Crystal	Space group	System	Functional	Remark	Result	experiment
beta-brass (ZnCu)	Pm-3m	-	DFT (PBE)	-	density of states within about 0.2 eV of the Fermi level 0.244 states/eV per atom; mean Fermi velocity 12.91 10⁵ m/s	-
TaNbAsP	Pmm2, No. 25	+1.5% (001) biaxial strain	r2SCAN meta-GGA	doubtful	density of states within about 0.2 eV of the Fermi level 0.086 states/eV per atom	-
Co₃Pd₂Ni₂	R3m, No. 160	-	EAM (force field)	-	volume 12.4 Å³/atom	-
Rh₂Sn	Pnma, No. 62	-	PET-OMat-S (machine-learned potential)	-	volume 16.2 Å³/atom	volume = 15.94 Å³/atom (diffraction)